Computed values

[HSE06] FeGaSi (space group F4̄3m), in the unit cell of FeGaGe: computed energy band gap = 0.00 eV
[PBEsol] WP₄ (space group C2/c): density of states N(E) averaged over approximately E_F ± 0.2 eV = 0.111 states/eV per atom, Hill shear modulus = 101.1 GPa, Young's modulus E in the Hill approximation = 248.8 GPa, ν_VRH = 0.230, longitudinal sound velocity v_l (polycrystalline) = 6.718 km s⁻¹, transverse elastic wave velocity in the polycrystal = 3.977 km s⁻¹
[PET-MAD-S 1.6 (machine-learned potential)] Zn₂MgAl₂ (space group I4/mmm): elastic stiffness c44 = 29.72 GPa, ν_VRH = 0.335
[PBEsol+DMFT] Heusler Co₂MnSn: largest paramagnetic-state d-shell local moment at long times = 3.559 μB, maximum equal-time d-shell moment = 3.708 μB
[HSE06] LaRhBiO₆ (space group P312): magnetization M = 0.11 μB/atom
[PBEsol] CeFeGe₃ (space group I4mm), pressurized to 2.5 GPa: lowest zone-center optical phonon frequency (negative if imaginary) = 110.2 cm^-1
[WC] K₄GaBr₅ (space group I4), (001) plane strained biaxially by +1%: mean atomic volume = 35.0 Å^3/atom
[PBE0-1/3] MgAl₂SnO₆ (space group R3): computed minimum direct band gap = 6.811 eV
[PBEsol] Ta₃W₂Mo (space group P4/mmm): mean atomic volume = 16.4 Å^3/atom
[r2SCAN+D3(BJ)+SOC] RbTaSI₄ (space group C2): computed energy band gap = 1.35 eV
[PET-OMat-S (machine-learned potential)] Mg₃Rh₂Ni (space group Cmmm): Hill shear modulus = 54.96 GPa, Young's modulus E in the Hill approximation = 140.6 GPa, ν_VRH = 0.279, longitudinal sound velocity v_l (polycrystalline) = 5.333 km s⁻¹, transverse elastic wave velocity in the polycrystal = 2.954 km s⁻¹, Θ_D (elastic) = 398.8 K
[PET-MAD-S 1.6+D3(BJ) (machine-learned potential)] MgS (magnesium sulphide) (space group P4₂/mnm), (110) plane strained biaxially by -2%: mean atomic volume = 22.9 Å^3/atom [expt.: unstrained MgS (Fm-3m): volume = 17.61 Å³/atom (diffraction)]
[HSE06] MgCrF₆ (space group R3̄): computed energy band gap = 3.10 eV
[PBEsol] Al₃BN₄ (space group P4̄3m), (110) plane strained biaxially by +1%: strain energy = 2.947 meV per atom, average of the two in-plane principal stresses (tension taken as positive) = 5.057 GPa
[HSE06] Fr2KAsH2F4 (space group I4/mmm): computed minimum direct band gap = 3.306 eV, orientationally averaged effective hole mass (harmonic average) = 0.968 m_e, Hill shear modulus = 14.44 GPa, Young's modulus E in the Hill approximation = 36.62 GPa, elastic stiffness c11 = 49.79 GPa, elastic stiffness c12 = 23.13 GPa
[r2SCAN] Sr₃V₂O₆ (space group I4/mmm): lowest zone-center optical phonon frequency (negative if imaginary) = 90.40 cm^-1